* Mg2LaPt2 (I4/mmm): HSE03 V/N 21.2 Å^3/atom
* Ba3MoO6 (C2/m), +1% biaxial strain in the (010) plane: r²SCAN V/N 17.0 Å^3/atom
* C4HfTa3 (No. 47): WC V/N 11.3 Å^3/atom
* CdK2MgSb2 (No. 115): r²SCAN V/N 32.0 Å^3/atom
* RuTaVW (No. 99): mBEEF V/N 14.8 Å^3/atom
* Al3Ba3Ge2O14Sb (No. 150): PBEsol V/N 14.1 Å^3/atom
* Mg4SSe2Te (No. 160): PBEsol+D3(BJ) V/N 26.6 Å^3/atom
* HfO8Si2Ti (No. 21), uniaxial [010] strain of -2.25%: r²SCAN V/N 10.5 Å^3/atom
* AgEuFSe (No. 129), uniaxial [110] strain of +3%: r²SCAN V/N 19.9 Å^3/atom [observed: unstrained AgEuFSe (P4/nmm): volume = 19.89 Å³/atom (293 K, diffraction)]
* lithium arsenide (No. 225): PBEsol0 V/N 13.8 Å^3/atom [observed: Li3As (P63/mmc): volume = 16.27 Å³/atom (diffraction)]
* CdHg2ZnS4 (Cm), -1% uniaxial strain along [100]: r²SCAN V/N 24.0 Å^3/atom
* AgInSe (No. 63): BEEF-vdW V/N 27.8 Å^3/atom
* CsCaCuSe2 (Cmme): PET-OMat-S (machine-learned potential) V/N 34.5 Å^3/atom
* Cl6CoCs2 (No. 225): HSE06 V/N 31.3 Å^3/atom
* Ba3GeOS4 (No. 160): PBEsol V/N 27.7 Å^3/atom
* Mo3SSe2Te3 (No. 156): r2SCAN+rVV10 V/N 22.6 Å^3/atom
* Ni8Sn (No. 139), (001) in-plane biaxial strain of +1.5%: HSE03 (remark: doubtful: it relaxed to a cell whose proportions differ from the given one's by over 8%) V/N 12.2 Å^3/atom
* GeO8Si3 (No. 81): rigid-ion Morse (force field) (remark: doubtful) V/N 17.9 Å^3/atom
* AlLa3Mg2Y3Zn3 (No. 44): PBEsol V/N 25.2 Å^3/atom
* lanthanum vanadate (No. 125), at 1.5 GPa: SCAN+rVV10 V/N 13.1 Å^3/atom [observed: LaVO4 (P21/c) at ambient pressure: volume = 13.90 Å³/atom (293 K, diffraction)]
* Ba3OSn (No. 74): MACE-MPA-0 (machine-learned potential) V/N 33.2 Å^3/atom [observed: Ba3OSn (Pm-3m): volume = 32.34 Å³/atom (diffraction)]
* Cr2MoN4V (No. 156), (0001) in-plane biaxial strain of +0.8%: HSE06 V/N 8.6 Å^3/atom
* MnPt5 (No. 123): r²SCAN (remark: not the ground state) V/N 15.1 Å^3/atom
* Mo2Si4TaV (No. 25): PET-MAD-S 1.6 (machine-learned potential) (remark: doubtful: it relaxed to a cell whose proportions differ from the given one's by over 8%) V/N 14.4 Å^3/atom